Computed values

Formula & Symmetry & Case & Functional & Remark & Result & observed \\
\hline
AuGaSTe & R3m & - & r2SCAN+D3(BJ) & - & E_form -0.16 eV/atom & - \\
trigonal B6P3AsSb2 & No. 156 & - & DFT-PBEsol & - & elastic tensor component C44 104.7 GPa; Poisson's ratio from the Hill-averaged bulk and shear moduli 0.173; empirical Vickers hardness estimate 17.14 GPa; longitudinal sound velocity v_l (polycrystalline) 7.804 km s⁻¹; polycrystalline transverse sound velocity 4.908 km s⁻¹; Debye temperature (elastic) 667.7 K & - \\
monoclinic Rb4RuO4 & No. 12 & - & mBEEF & doubtful: it includes the strain energy of another functional's geometry & E_form -1.38 eV/atom & - \\
tetragonal Zn5In2S8 & No. 119 & - & DFT-PBEsol & - & elastic tensor component C13 47.44 GPa; elastic tensor component C33 81.28 GPa; elastic tensor component C44 38.49 GPa; Poisson's ratio from the Hill-averaged bulk and shear moduli 0.297; longitudinal sound velocity v_l (polycrystalline) 4.728 km s⁻¹; polycrystalline transverse sound velocity 2.542 km s⁻¹ & - \\
rhombohedral InAlS3 & No. 161 & (0001)-plane biaxial strain: +2% & DFT-PBEsol & - & lattice constant a 6.423 Å; cell parameter along the c axis 16.56 Å; D_calc 4.006 g/cm3; mean nearest-neighbour distance 2.447 Å; shortest bond length from Al to its first coordination sphere 2.420 Å; largest Al–ligand distance in the first coordination shell 2.501 Å & - \\
Zn5SeTe4 & I-4m2 & - & DFT-r2SCAN & - & D_calc 5.567 g/cm3; mean nearest-neighbour distance 2.597 Å; lattice constant a 4.268 Å; cell parameter along the c axis 30.01 Å; ⟨d_NN⟩ (Zn site, 4-fold coordination) 2.610 Å & - \\
RhGe4 & P3121 & - & PET-OMat-S (machine-learned potential) & - & bulk modulus B 93 GPa & - \\
tetragonal FeRh2Ga & No. 123 & - & SCAN+rVV10 & - & net spin moment 1.10 Bohr magnetons per atom & - \\
Rh3Co2 & Cmmm & - & DFT-r2SCAN & doubtful & bulk modulus B 226 GPa & - \\
MgAg2ZrSe4 & I-4 & - & DFT-HSE06 & - & lattice constant a 6.096 Å; cell parameter along the c axis 11.93 Å; D_calc 4.846 g/cm3; mean nearest-neighbour distance 2.581 Å; shortest bond length from Zr to its first coordination sphere 2.540 Å; largest Zr–ligand distance in the first coordination shell 2.540 Å & - \\
orthorhombic Ca4BiTe2Br & No. 66 & - & DFT-PBEsol & - & average volume per atom 31.1 Å^3/atom & - \\
orthorhombic bismuth tungstate & No. 41 & ε_biax = -4.5% in the (001) plane, all other strains zero & DFT-HSE06 & - & theoretical bandgap 3.01 eV & - \\
C6H14N8NiO2 & P21/c & at 4 GPa & rev-vdW-DF2 & - & average volume per atom 7.6 Å^3/atom & C6H14N8NiO2 (P21/c) at ambient pressure: volume 8.97 Å³/atom (100 K, diffraction) \\
monoclinic GeSi5 & No. 13 & - & DFT-r2SCAN & doubtful & effective mass of electrons 0.29 m_e & - \\
orthorhombic CdPb4SeTe4 & No. 44 & - & DFT (LDA) & - & E_form -0.36 eV/atom & - \\
tetragonal ordered RbTa0.25Nb0.75N2 & No. 81 & - & DFT-r2SCAN & - & hole eff. mass (directional harmonic avg.) 0.777 m_e; median optical transition energy E_med 5.163 eV & - \\